Q: What does TPSS give for anatase-type stannic oxide?
A: The energy relative to the rutile structure is 62.58 meV/atom.

In the lab, PtCu3 (Pm-3m) shows a = 3.68 Å (cP4).
Task: estimate the DFT (PBEsol) result for L12 PtCu<sub>3</sub>.
Answer: lattice constant a 3.669 Å, density 12.96 g/cm³, mean distance to the nearest neighbour 2.595 Å, shortest distance from Pt to its first shell of neighbours 2.595 Å and longest distance from Pt to its first shell of neighbours 2.595 Å

Q: What does DFT-LDA give for ScGaAlN3 in P3m1 (on the lattice of ScInAlN3)?
A: The bulk modulus is 163 GPa.

Task: estimate the DFT (PBEsol) result for tetragonal Ru<sub>2</sub>RhPt in No. 99.
Answer: elastic Debye temperature 478.5 K

Q: What does DFT-LDA give for hexagonal YAgO<sub>2</sub> in No. 194?
A: The bulk modulus is 128 GPa.

Measurements on unstrained LiZnP (F-43m) find a volume of 16.08 Å³/atom (diffraction).
Q: What does DFT (PBEsol) give for half-Heusler lithium zinc phosphide (under uniaxial strain of -1% in the [001] direction)?
A: The volume is 15.2 Å³/atom.

Q: What does r2SCAN meta-GGA give for LuNi<sub>2</sub> Laves phase?
A: The electron-phonon coupling constant λ is 0.206 and the electrons' mean free path at 300 K is 7.540 nm.

Task: estimate the DFT-LDA result for D022 vanadium trialuminide in No. 139 (under uniaxial strain of +4.5% in the [110] direction).
Answer: volume 14.4 Å³/atom

Q: What does DFT (PBEsol) give for orthorhombic NbWMo<sub>2</sub> in No. 65?
A: The volume is 15.9 Å³/atom.

Measurements on CuAlO2 (R-3m) find a bulk modulus of 200 GPa (high-pressure X-ray diffraction).
Q: What does DFT (PBEsol) give for delafossite CuAlO2 in R-3m?
A: The bulk modulus is 182 GPa.

Q: What does DFT (PBEsol) give for trigonal HfTaC in No. 156 (remark: doubtful: the cell is unstable against strain in DFT)?
A: The elastic constant C11 is 410.5 GPa, the elastic constant C12 is 95.95 GPa, the elastic constant C13 is 98.93 GPa, the elastic constant C33 is 400.0 GPa and the elastic constant C44 is -5.77 GPa.

Task: estimate the r2SCAN meta-GGA result for rhombohedral HfSiC<sub>2</sub> in No. 160 (under uniaxial strain of -1% in the [0001] direction).
Answer: mean transverse strain 0.255 %

Experimentally, Mg3Sb2 (P-3m1) at ambient pressure has a shear modulus of 15.7 GPa (resonant ultrasound spectroscopy) and a Young's modulus of 41 GPa (approximate value).
Task: estimate the PET-OMAD-S (machine-learned potential) result for trigonal magnesium antimonide (Mg<sub>3</sub>Sb<sub>2</sub>) in No. 164 (under 1 GPa pressure).
Answer: shear modulus (Hill average) 20.30 GPa, Young's modulus (Hill average) 53.23 GPa, elastic constant C11 77.79 GPa, elastic constant C12 40.68 GPa, elastic constant C13 27.61 GPa and elastic constant C33 77.26 GPa

Experiment gives PbCl2 (orthorhombic, Pnma) a band gap of 4.88 eV (298 K).
Task: estimate the GW (G0W0 from PBEsol) result for cubic lead(II) chloride (PbCl<sub>2</sub>) in No. 225.
Answer: theoretical band gap 4.56 eV

When Bi (rhombohedral, R-3m) at ambient pressure is measured, the highest zone-centre phonon is 90 cm⁻¹ (single crystal, 300 K, Raman scattering).
Q: What does DFT (PBEsol) give for rhombohedral bismuth (under 2 GPa pressure) (remark: without LO-TO splitting)?
A: The top optical phonon is 96 cm-1.

Experimentally, SiC (cubic, F-43m) has a smallest direct gap of 6.0 eV (300 K).
Task: estimate the rSCAN result for orthorhombic silicon carbide (SiC) in No. 44.
Answer: theoretical smallest direct gap 1.891 eV

In experiments on LiIO3 (P63), a = 5.481 Å and the density is 4.49 g/cm³.
Task: estimate the DFT (PBEsol) result for alpha-lithium iodate.
Answer: lattice constant a 5.407 Å, lattice constant c 5.064 Å, density 4.710 g/cm³ and mean distance to the nearest neighbour 1.882 Å

Task: estimate the PET-OMAD-S (machine-learned potential) result for fluorite cadmium(II) fluoride (+2.4% biaxial strain parallel to (001)).
Answer: energy relative to the unstrained cell 8.731 meV/atom and mean in-plane stress, positive in tension 4.390 GPa

Task: estimate the r2SCAN meta-GGA result for HfWTiC3 in P3m1.
Answer: volume 10.9 Å³/atom

Experiment gives unstrained MgB2 (P6/mmm) an electron–phonon coupling constant of 0.89 (polycrystal, 87.7% dense, by McMillan's formula, McMillan formula with Tc = 39 K).
Q: What does DFT (PBEsol) give for hexagonal magnesium diboride (-1.6% biaxial strain parallel to (11-20))?
A: The lowest optical phonon at the zone centre (negative if imaginary) is 354.8 cm⁻¹, the electron-phonon coupling constant λ is 0.560 and the electrons' mean free path at 300 K is 21.58 nm.

Experimentally, AuCu3 (Pm-3m) at ambient pressure has a volume of 13.08 Å³/atom (diffraction).
Task: estimate the DFT-LDA result for L12 AuCu<sub>3</sub> (under 4 GPa pressure).
Answer: volume 12.2 Å³/atom

Q: What does r2SCAN meta-GGA give for TiW2N3 in P-6m2?
A: The density of states within about 0.2 eV of the Fermi level is 0.356 states/eV per atom, the Drude plasma energy (mean over directions) is 4.172 eV, the Drude plasma energy (in the basal plane) is 4.600 eV, the Drude plasma energy (along c) is 3.146 eV, the resistivity times mean free path, ρλ (mean over directions) is 12.48 10⁻¹⁶ Ω m² and the resistivity times mean free path, ρλ (in the basal plane) is 10.73 10⁻¹⁶ Ω m².

In experiments on AgCl (Fm-3m) at ambient pressure, the highest zone-centre phonon is 119 cm⁻¹ (25 K, far-infrared reflection).
Q: What does DFT-LDA give for rock-salt silver(I) chloride in No. 225 (under 2 GPa pressure) (remark: without LO-TO splitting)?
A: The top optical phonon is 144 cm-1.

Task: estimate the DFT (PBEsol) result for orthorhombic hafnium trialuminide (HfAl<sub>3</sub>) in No. 69.
Answer: elastic Debye temperature 479.6 K

Q: What does DFT (PBEsol) give for tetragonal ordered InP<sub>0.75</sub>As<sub>0.25</sub> in No. 121?
A: The volume is 26.1 Å³/atom.

Task: estimate the PET-OMAD-S (machine-learned potential) result for SnSi3O8 in Immm (remark: doubtful: the cell and its end members may not have kept one structure).
Answer: energy of mixing from SnO2 and SiO2 in the P42/mnm structure 115.9 meV/atom

Q: What does PET-MAD-S 1.6 (machine-learned potential) give for Sc2GaN3 in I4/mmm?
A: The volume is 10.8 Å³/atom.

Experimentally, PdCu (Pm-3m) at ambient pressure has a volume of 13.34 Å³/atom (diffraction).
Q: What does r2SCAN meta-GGA give for beta-PdCu (under 10 GPa pressure)?
A: The volume is 12.6 Å³/atom.

Task: estimate the PET-MAD-S 1.6 (machine-learned potential) result for PbFCl-type lanthanum fluoride sulfide (-1.5% biaxial strain parallel to (001)).
Answer: mean lattice thermal conductivity at 300 K 5.506 W/(m K), lattice thermal conductivity across the c axis at 300 K 6.150 W/(m K), lattice thermal conductivity along the c axis at 300 K 4.219 W/(m K) and mean lattice thermal conductivity at 300 K with a single isotope of each element 5.516 W/(m K)

Q: What does PET-MAD-S 1.6 (machine-learned potential) give for trigonal PbBe<sub>2</sub>P<sub>2</sub> in No. 164?
A: The volume is 17.1 Å³/atom.

Q: What does DFT (PBEsol) give for IrO2 in P42/mnm (at 6 GPa)?
A: The change in volume is -1.946 %.

Q: What does HSE06 hybrid DFT give for hexagonal TiNb<sub>2</sub>CN<sub>2</sub> in No. 187?
A: The theoretical band gap is 0.00 eV.